Task: estimate the r²SCAN+rVV10 result for tetragonal Cs2RbBr3 (P4/mmm, #123).
Answer: heat of formation -2.03 eV per atom

Q: What does r2SCAN give for orthorhombic GaTaO4 (gallium tantalate) (Cmmm, #65)?
A: The heat of formation is -2.66 eV per atom.

Q: What does r²SCAN+rVV10 give for tetragonal ThAsSe (P4/nmm, #129)?
A: The heat of formation is -1.66 eV per atom.

Task: estimate the r²SCAN+rVV10 result for orthorhombic ThGeTe (Pnma, #62).
Answer: heat of formation -1.13 eV per atom

Task: estimate the HSE06 result for tetragonal B2AsP (I-42d, #122).
Answer: heat of formation -0.30 eV per atom

Q: What does r2SCAN give for double perovskite La2MnTiO6?
A: The heat of formation is -3.34 eV per atom.

Q: What does r2SCAN give for rhombohedral Mo3Se2I2 (R3, #146)?
A: The heat of formation is -0.48 eV per atom.

Q: What does r2SCAN give for CaNi4Ge3 (P4/mmm)?
A: The heat of formation is -0.39 eV per atom.

Task: estimate the r²SCAN+rVV10 result for monoclinic FeCrO2(OH)2 (Pm, #6).
Answer: heat of formation -1.73 eV per atom

Q: What does r²SCAN+rVV10 give for rhombohedral Li2TcBr6 (R-3, #148)?
A: The heat of formation is -1.12 eV per atom.

Q: What does r2SCAN give for tetragonal Ir2CoGe (I4/mcm, #140)?
A: The heat of formation is -0.07 eV per atom.

Q: What does r2SCAN give for Gd2InSn (I4/mmm)?
A: The heat of formation is -0.70 eV per atom.

Task: estimate the r2SCAN result for Sc2Ir5Si2B (P4/mbm).
Answer: heat of formation -0.67 eV per atom

Q: What does r²SCAN+rVV10 give for double perovskite Ba2InSbO6?
A: The heat of formation is -2.50 eV per atom.

Q: What does PBE give for monoclinic RhSi (rhodium silicide) (P2_1/c, #14)?
A: The heat of formation is -0.80 eV per atom.
As measured, RhSi (P213) has a formation enthalpy of -122.17 kJ/mol.

Task: estimate the r2SCAN result for monoclinic AlVO4 (aluminum vanadate) (C2/m, #12).
Answer: heat of formation -2.85 eV per atom

Task: estimate the r²SCAN+rVV10 result for orthorhombic CoPSe (cobalt phosphoselenide) (Pmn2_1, #31).
Answer: heat of formation -0.48 eV per atom

Q: What does r2SCAN give for orthorhombic LiOsWO6 (Pbcn, #60)?
A: The heat of formation is -1.83 eV per atom.

Task: estimate the PBE result for cubic MnIn3As4 (P-43m, #215).
Answer: heat of formation -0.11 eV per atom

Task: estimate the r2SCAN result for rhombohedral Au3SbS3 (R3c, #161).
Answer: heat of formation -0.18 eV per atom

Task: estimate the r2SCAN result for CaNiSb (P213).
Answer: heat of formation -0.63 eV per atom

Task: estimate the r2SCAN result for cubic TiW (Fd-3m, #227).
Answer: heat of formation -0.02 eV per atom

Q: What does r2SCAN give for monoclinic LiCoO2 (lithium cobalt oxide) (C2/m, #12)?
A: The heat of formation is -1.71 eV per atom.
In experiments on LiCoO2 (R-3m), the formation enthalpy is -679.6 kJ/mol (powder, 300 K).

Task: estimate the r²SCAN+U result for rhombohedral CrWO3F3 (R3, #146).
Answer: heat of formation -2.62 eV per atom

Q: What does r2SCAN give for tetragonal Fe2CoSi (P4/nmm, #129)?
A: The heat of formation is -0.33 eV per atom.

Q: What does r2SCAN give for LaGaGe (P-3m1)?
A: The heat of formation is -0.85 eV per atom.

Task: estimate the HSE06 result for tetragonal ordered Sr0.5Ca0.5O2 (I-42d, #122).
Answer: heat of formation -1.92 eV per atom

Task: estimate the PBE result for cubic CaO2 (calcium peroxide) (Pa-3, #205) (no spin).
Answer: heat of formation -1.93 eV per atom
In experiments on CaO2 (I4/mmm), the formation enthalpy is -157.5 kcal/mol.

Task: estimate the r²SCAN+U result for monoclinic Ca3Fe4O9 (C2/m, #12).
Answer: heat of formation -2.29 eV per atom

Task: estimate the PBE result for TiBeB (Pnma).
Answer: heat of formation -0.52 eV per atom

Q: What does PBE give for B19 TiPd (Pmma, #51)?
A: The heat of formation is -0.54 eV per atom.

Task: estimate the r2SCAN result for pyrite-type silicon diarsenide (Pa-3, #205).
Answer: heat of formation 0.03 eV per atom
When SiAs2 (Pbam) is measured, the formation enthalpy is -11.1 kJ/mol (298 K, direct synthesis drop calorimetry).